Q: What does HSE06 give for a neutral Si monovacancy (site 2 of 5) in Zr$_{2}$Ti$_{6}$Si$_{7}$Ge (space group #8) (pure-element reservoirs, 32-atom supercell) (remark: doubtful: it includes the strain energy of another functional's geometry)?
A: The formation enthalpy is 2.9 eV.

Q: What does r²SCAN give for the neutral Rb self-interstitial in RbAuC$_{2}$ (space group #123) (pure-element reservoirs, 32-atom supercell)?
A: The formation enthalpy is -0.2 eV.

Task: estimate the AM05 result for Fe substituting for Au in A15 V3Au (space group Pm-3n) (1 in 8).
Answer: density of electronic states g(E) within roughly 0.4 eV on either side of the Fermi level 1.347 states/eV per atom

Task: estimate the rMS-RPBEl result for Zr substituting for Ta in Hf$_{2}$Ta$_{2}$V$_{3}$C$_{7}$ (space group #166) (25% Zr doping).
Answer: density of electronic states g(E) within roughly 0.4 eV on either side of the Fermi level 0.388 states/eV per atom

Task: estimate the PBEsol result for a neutral N interstitial in CoPtNi2 (space group I-4m2) (32-atom cell, from the pure elements).
Answer: formation enthalpy 0.8 eV

Task: estimate the LDA result for neutral antisite La on the Tl sublattice (site 1 of 2) in LaYTl$_{2}$S$_{4}$ (space group #10) (supercell of 32 atoms) (remark: doubtful: the moment doesn't fit the electron count, so bands are partly filled on this k-mesh).
Answer: net spin magnetic moment per cell 0.894 μ_B and maximum local spin moment 0.348 μ_B

Task: estimate the HSE06 result for Al$_{5}$GaSi$_{6}$P$_{6}$ (space group #8).
Answer: mass density 2.522 g/cm3, mean nearest-neighbour (NN) spacing 2.334 Å, cell parameter a 6.674 Å, b-axis lattice constant 11.56 Å, lattice constant c 9.797 Å and cell angle beta (conventional cell) 103.1 degrees

Task: estimate the HSE06 result for Cr substituting for Mo (site 1 of 3) in Ta$_{2}$Mo$_{3}$C$_{2}$N$_{3}$ (space group #156) (on 1 of 12 sublattice sites).
Answer: substitutional energy 1.7 eV

Task: estimate the r²SCAN result for a (1 0 0)-oriented Mg$_{2}$Cd$_{3}$S$_{5}$ surface (space group #119) (slab thickness = 8.2 Å).
Answer: surface formation energy 0.5 J/m2

In the lab, LaZn4 (Cmcm) shows a volume of 20.01 Å³/atom (296 K, diffraction).
Q: What does r²SCAN give for LaZn4 (space group Cmcm)?
A: The atomic volume is 19 Å³ per atom.

Q: What does HSE06 give for the (001) surface of Co2Pt3Ni4 (space group C2/m) (11.1 Å film)?
A: The computed band gap is 0.0 eV.

Task: estimate the MACE-MPA-0+D3(BJ) (machine-learned potential) result for Zn substituting for Sc in wolframite-type scandium tantalate (on 1 of 4 sublattice sites).
Answer: substitutional energy 6.8 eV

Q: What does HSE06 give for the neutral H interstitial in Sc$_{2}$Se (space group #164) (supercell of 27 atoms)?
A: The density of electronic states g(E) within roughly 0.4 eV on either side of the Fermi level is 0.789 states/eV per atom.

Task: estimate the r2SCAN+D3(BJ) result for TaWS3Se (space group Pm).
Answer: cell parameter a 5.695 Å, b-axis lattice constant 3.284 Å, lattice constant c 6.470 Å, mass density 7.757 g/cm3, mean nearest-neighbour (NN) spacing 2.438 Å and cell angle beta (conventional cell) 107.2 degrees

Task: estimate the HSE06 result for a (11$\bar{2}$0)-oriented LaYO$_{2}$ surface (space group #166) (slab thickness = 13.4 Å).
Answer: computed band gap 0.0 eV

Q: What does PBEsol give for Si$_{4}$CSn$_{2}$Ge (space group #8)?
A: The mass density is 4.409 g/cm3, the mean nearest-neighbour (NN) spacing is 2.238 Å, the cell parameter a is 13.15 Å, the b-axis lattice constant is 3.861 Å, the lattice constant c is 6.546 Å and the cell angle beta (conventional cell) is 100.1 degrees.

Task: estimate the HISS result for a (10$\bar{1}$0)-oriented YNb$_{2}$B$_{6}$ surface (space group #191) (slab thickness = 9.4 Å).
Answer: density of electronic states g(E) within roughly 0.2 eV on either side of the Fermi level 0.251 states/eV per atom

Q: What does PET-OMat-S (machine-learned potential) give for Y4HfC4N (space group I4/m)?
A: The Debye temperature derived from elastic moduli is 478.0 K.

Q: What does HSE03 give for the (001) surface of Sc6Rh5Ge (space group Immm) (20.5 Å film)?
A: The density of electronic states g(E) within roughly 0.2 eV on either side of the Fermi level is 0.466 states/eV per atom.

Q: What does PET-OMAD-S (machine-learned potential) give for Ta3Nb4N7 (space group I4/mmm)?
A: The elastic stiffness c44 is 94.09 GPa and the ν$_{H}$ is 0.307.

Q: What does PET-OMat-S (machine-learned potential) give for SrNi$_{4}$O$_{8}$ (space group #166) (remark: doubtful: the cell is unstable against strain in DFT)?
A: The bulk modulus K is 85 GPa.

Task: estimate the r²SCAN result for an ultrathin sheet of InBr$_{3}$ (indium(III) bromide) (space group #12) (layer count 2).
Answer: electron affinity 4.2 eV

Task: estimate the PBEsol result for Ge substituting for Ga in GaBP$_{2}$ (space group #26) (on 1 of 8 sublattice sites).
Answer: substitutional energy 1.3 eV

Task: estimate the MS-PBEl result for Cs$_{3}$YF$_{6}$ (space group #2).
Answer: computed maximum bandgap in the neighbourhood of the Fermi energy 7.086 eV and computed occupied-unoccupied gap 7.086 eV

Task: estimate the BEEF-vdW result for a (110)-oriented film of MgPdAuZn (about 13 Å thick, with platinum in place of the outermost gold).
Answer: computed band gap 0.0 eV

Task: estimate the r2SCAN+SOC result for Mg$_{5}$HfAu$_{6}$ (space group #12) (remark: doubtful: it includes the strain energy of another functional's geometry).
Answer: E$_{f}$ -0.6 eV per atom

Task: estimate the PBEsol result for a (11$\bar{2}$0)-oriented Mg$_{2}$BiN surface (space group #166) (slab thickness = 8.2 Å).
Answer: WF 4.3 eV

Task: estimate the r²SCAN result for P substituting for S (next to 1 Cu and 3 Sc) in YSc$_{4}$CuS$_{8}$ (space group #160) (on 1 of 16 sublattice sites).
Answer: substitutional energy 2.8 eV

Task: estimate the HSE06 result for the (110) surface of MnPt2Al (space group P4/mmm) (12.1 Å film) (remark: not the ground state).
Answer: density of electronic states g(E) within roughly 0.2 eV on either side of the Fermi level 0.305 states/eV per atom, spin polarization near E$_{F}$ -9.19 % and maximum local spin moment 4.558 μ_B

Task: estimate the PBEsol result for a (11$\bar{2}$0)-oriented NiRhF$_{6}$ surface (space group #149) (slab thickness = 9.5 Å).
Answer: mean nearest-neighbour (NN) spacing 1.895 Å, film thickness (nucleus to nucleus) 10.21 Å and smallest interatomic separation 1.739 Å

Q: What does HSE06 give for the (110) surface of GaSn2Sb (space group I-42d) (4.5 Å film)?
A: The WF is 4.3 eV.

Q: What does r²SCAN give for a (11$\bar{2}$0)-oriented Ge$_{4}$S$_{2}$SeTe surface (space group #160) (slab thickness = 9.8 Å)?
A: The surface formation energy is 0.2 J/m2.